Calculated properties

With r²SCAN, we obtain for trigonal Ga3Al3N4As2 [P3m1] an optical constant n at 193 nm of 2.209 and an extinction coefficient k at 193 nm of 2.055.
With r²SCAN, we obtain for orthorhombic Sc5TiZn6 [Immm] an electronic density of states near the Fermi level (within about 0.4 eV) of 0.674 states/eV per atom, a near-EF spin polarization of 0.41 %, a Hill shear modulus of 46.41 GPa, a Hill-averaged Young's modulus of 117.7 GPa, a largest atomic spin magnetic moment of 1.206 μ_B and an isotropic Poisson ratio (VRH) of 0.268.
Calculations on cubic Ag3BiSe4 [P-43m] with PET-MAD-S 1.6 (machine-learned potential) yield a cell volume per atom of 28.5 Å³/atom.
Calculations on monoclinic Na2ScCrO4 [P2/m] with MACE-MPA-0 (machine-learned potential) yield a cell volume per atom of 11.5 Å³/atom.
Calculations on Hf3S2Te4 [P3m1] with HSE06+D3(BJ) (remark: doubtful: it includes the strain energy of another functional's geometry) yield a formation energy of -1.24 eV per atom.
With LDA, we obtain for hexagonal Sc2Co3Si [P6_3/mmc] an electronic density of states near the Fermi level (within about 0.4 eV) of 0.951 states/eV per atom.
With SevenNet-l3i5 (machine-learned potential), we obtain for hexagonal Hf3C2Sb [P6_3/mmc] (+1.5% (0001) biaxial strain, out-of-plane dimension fixed) an elastic strain energy of 8.136 meV atom⁻¹ and a mean in-plane stress (negative in compression) of 5.254 GPa.
With GGA-PBEsol, we obtain for monoclinic SrAuO2 [C2/m] (uniaxial strain ∥ [010]: -1.5%, transverse dimensions constant) an elastic strain energy of 2.205 meV atom⁻¹ and a uniaxial stress (tension positive) of -2.760 GPa.
Calculations on Co4PtPdNi2 [Cmmm] (at 10 GPa) with r²SCAN yield a vL (polycrystal) of 5.747 km/s, a transverse elastic wave velocity in the polycrystal of 2.908 km/s and a Debye temperature ΘD from the average sound velocity of 429.9 K.
With WC, we obtain for hexagonal Sc2NbB6 [P6/mmm] (shear strain of +5.4% between the [11-20] and [1-100] directions) an electronic density of states near the Fermi level (within about 0.2 eV) of 0.190 states/eV per atom.
Experimentally, MoB2 (P6/mmm) has a band gap of 0 eV (hexagonal, metallic, no gap). With HSE, we obtain for α-molybdenum diboride a calculated bandgap energy of 0.00 eV.
With r²SCAN, we obtain for rhombohedral Sr2TiBiO6 [R-3] a formation energy of -2.67 eV per atom.
Calculations on tetragonal La2Rh4CoBi3 [P-4m2] with GGA-PBEsol yield a magnetic moment per atom of 0.22 μ_B/atom.
Calculations on cubic Sc3TlO [Pm-3m] with GGA-PBEsol (remark: without LO-TO splitting) yield a highest Γ-point phonon frequency of 468 cm⁻¹.
With GGA-PBEsol, we obtain for orthorhombic MoOs3 [Pmmn] (lattice fixed to that of CrOs3) an electronic density of states near the Fermi level (within about 0.2 eV) of 0.705 states/eV per atom.
Calculations on triclinic niobium pentoxide (Nb2O5) [P-1] with rev-vdW-DF2 yield a mh* (harmonic average over directions) of 2.741 m0.
With HSE06+D3(BJ), we obtain for monoclinic C24H28N2O4 [C2/c] (1 GPa) an electron band mass of 1.48 m0.
With SCAN, we obtain for cubic Cs2AgRhCl6 [Fm-3m] (remark: doubtful: it includes the strain energy of another functional's geometry) a formation energy of -1.44 eV per atom.
With PET-OMat-S (machine-learned potential), we obtain for hexagonal Hf3Rh2PdAl3 [P-62m] ((0001) in-plane biaxial strain of -2%) an elastic strain energy of 4.409 meV atom⁻¹ and a mean in-plane stress (negative in compression) of -2.250 GPa.
Calculations on trigonal HfSnS2Te2 [P-3m1] ((0001) in-plane biaxial strain of -1%) with r2SCAN+rVV10 yield an electronic density of states near the Fermi level (within about 0.2 eV) of 0.182 states/eV per atom.
Experiment gives SiO2 (P3221) a volume of 12.56 Å³/atom (diffraction). Calculations on quartz (silica) [P3_221] with r2SCAN+D3(BJ)-ATM yield a cell volume per atom of 12.4 Å³/atom.
Experimentally, La2Ti2O7 (P21) has a volume of 12.65 Å³/atom (diffraction). Calculations on La2Ti2O7 [P21] with SevenNet-0 (machine-learned potential) yield a cell volume per atom of 13.0 Å³/atom.
With GGA-PBEsol, we obtain for trigonal AuIn2SnBi [P3m1] an electronic density of states near the Fermi level (within about 0.2 eV) of 0.482 states/eV per atom.
Calculations on tetragonal strontium copper oxychloride (Sr2CuO2Cl2) [I4/mmm] (+1% [110] uniaxial strain) with GGA-PBEsol yield an electronic density of states near the Fermi level (within about 0.2 eV) of 0.126 states/eV per atom, an elastic strain energy of 0.741 meV atom⁻¹ and a uniaxial stress (tension positive) of 1.457 GPa.
Calculations on monoclinic CsRbI2O6 [Pm] with LMBJ yield an electron band mass of 0.65 m0.
Measurements on CaAl2 (Fd-3m) find a volume of 21.49 Å³/atom (diffraction). Calculations on rhombohedral CaAl2 [R-3m] with GGA-PBEsol yield a cell volume per atom of 23.4 Å³/atom.
With N12, we obtain for monoclinic In4N3P [Cm] ((001) in-plane biaxial strain of +0.8%) a cell volume per atom of 17.7 Å³/atom.
With PBEsol+DMFT, we obtain for rhombohedral CaCuCl6 [R-3] a largest local d moment surviving at long times in the paramagnet of 0.040 μ_B, a maximum instantaneous local moment of a d shell of 0.461 μ_B and a m*/m_band of 1.006.
With r²SCAN, we obtain for VSn2O6 [P42/mnm] (on the lattice of MoSn2O6) a largest atomic spin magnetic moment of 1.023 μ_B and a median optical excitation energy of 5.778 eV.
Calculations on orthorhombic ZrPt2 [Immm] with HSE yield a cell volume per atom of 17.3 Å³/atom.
With r²SCAN, we obtain for PdTl2Br4Cl2 [I4/mmm] a calculated bandgap energy of 0.59 eV.
Calculations on rhombohedral Mo2ZnC [R-3m] with SevenNet-0 (machine-learned potential) yield a Hill shear modulus of 59.98 GPa, a Hill-averaged Young's modulus of 161.8 GPa, a c11 of 286.1 GPa, a c12 of 129.8 GPa, a c13 of 125.4 GPa and a c33 of 266.5 GPa.